Simulation summary

- ordered MgSn$_{2}$TeS$_{0.5}$Se$_{1.5}$ in Cm, #8: DFT (PBEsol) mean atomic volume 25.8 Å^3/atom
- PbSnSSe in R3m, #160, P = 1 GPa: DFT (PBEsol) mean atomic volume 25.5 Å^3/atom
- Ag3TaSSe3 in R3m: DFT (PBEsol) mean atomic volume 27.9 Å^3/atom
- HfPdIn$_{2}$ in P4/mmm, #123: r²SCAN+SOC mean atomic volume 19.4 Å^3/atom
- Sr$_{2}$Ge in Fm$\bar{3}$m, #225, -1% uniaxial deformation along [111]: DFT (r2SCAN) mean atomic volume 37.1 Å^3/atom; vs measured: unstrained Sr2Ge (Pnma): volume = 33.67 Å³/atom (diffraction)
- Ga$_{3}$B$_{2}$NP$_{4}$ in R3m, #160: HISS mean atomic volume 14.6 Å^3/atom
- CuAuZnSnSe$_{4}$ in I$\bar{4}$, #82: BEEF-vdW mean atomic volume 26.1 Å^3/atom
- TiTaGaC in P$\bar{3}$m1, #164, (0001)-plane biaxial strain: +3%: GAM mean atomic volume 14.4 Å^3/atom